DFT results

Ru (R-3m, No. 166) by GFN1-xTB (tight binding) => cell volume per atom 14.1 A^3/atom; vs measured: Ru (P63/mmc): volume = 13.55 Å³/atom (diffraction)
LaFCl₂ (R3m, No. 160) by rVV10 => cell volume per atom 23.9 A^3/atom
Sr₅In (R32, No. 155) by r2SCAN => cell volume per atom 46.6 A^3/atom
PbAtI (Cm, No. 8) by r2SCAN+rVV10 => cell volume per atom 43.5 A^3/atom
AuCuGa₂Te₄ (I-42m, No. 121) by r2SCAN+SOC => cell volume per atom 28.7 A^3/atom
Hf₃SnO₈ (P-43m, No. 215) by SOGGA11 => cell volume per atom 11.0 A^3/atom
Y₂GaSi₂ (Immm, No. 71) by PET-MAD-S 1.6 (machine-learned potential) => cell volume per atom 20.4 A^3/atom
K2Na2TiTe4 (C222) by PET-MAD-S 1.6 (machine-learned potential) => cell volume per atom 39.7 A^3/atom